ordered Sc0.5Al0.5N [C2/m, No. 12]
functional: DFT-LDA
density ρ: 4.330 g/cc
average distance from each atom to its closest neighbor: 2.068 Å
unit cell dimension a: 13.25 Å
cell length b: 2.990 Å
lattice parameter c: 5.957 Å
∠(a, c) of the conventional cell: 103.1 deg

ZnMnS2 [P4/mmm, No. 123]
functional: DFT-LDA
density ρ: 5.149 g/cc
average distance from each atom to its closest neighbor: 2.445 Å
average distance between Mn and its 6 nearest neighbours: 2.459 Å
average distance between Zn and its 6 nearest neighbours: 2.459 Å

ordered ZrSi0.5Ge0.5O4 [Pmmm, No. 47]
functional: r2SCAN meta-GGA
density ρ: 5.215 g/cc
average distance from each atom to its closest neighbor: 1.922 Å
unit cell dimension a: 3.030 Å
cell length b: 6.505 Å
lattice parameter c: 6.642 Å
average distance between Zr and its 6 nearest neighbours: 2.049 Å

B6N3As2P [Cm, No. 8]
functional: GGA-PBEsol
density ρ: 4.361 g/cc
average distance from each atom to its closest neighbor: 1.692 Å
unit cell dimension a: 15.33 Å
cell length b: 2.930 Å
lattice parameter c: 4.879 Å
∠(a, c) of the conventional cell: 90.14 deg

InGa4As2P3 [P1]
functional: GGA-PBEsol
density ρ: 4.792 g/cc
average distance from each atom to its closest neighbor: 2.394 Å
unit cell dimension a: 5.615 Å
cell length b: 6.860 Å
lattice parameter c: 6.868 Å
average distance between As and its 4 nearest neighbours: 2.469 Å

Na3SbSe3S [R3m, No. 160]
functional: GGA-PBE
density ρ: 3.595 g/cc
average distance from each atom to its closest neighbor: 2.618 Å
unit cell dimension a: 10.81 Å
lattice parameter c: 6.298 Å
⟨dNN⟩ for S: 2.366 Å
⟨dNN⟩ for Se: 2.517 Å

ordered Hg0.125Zn0.875Se0.125S0.875 [Pm, No. 6]
functional: GGA-PBE
density ρ: 4.666 g/cc
average distance from each atom to its closest neighbor: 2.377 Å
unit cell dimension a: 6.800 Å
cell length b: 3.911 Å
lattice parameter c: 12.87 Å
∠(a, c) of the conventional cell: 90.01 deg

fergusonite NbYO4 [C2/c, No. 15]
functional: r2SCAN meta-GGA
density ρ: 5.527 g/cc
average distance from each atom to its closest neighbor: 1.952 Å
unit cell dimension a: 7.085 Å
cell length b: 10.98 Å
lattice parameter c: 5.094 Å
∠(a, c) of the conventional cell: 131.8 deg
experimental value: density 5.57 g/cm³ (β-fergusonite, calculated from cell), a = 7.645, b = 10.999, c = 5.317 Å (structure refinement by Weitzel & Schröcke, on the paper's own axes)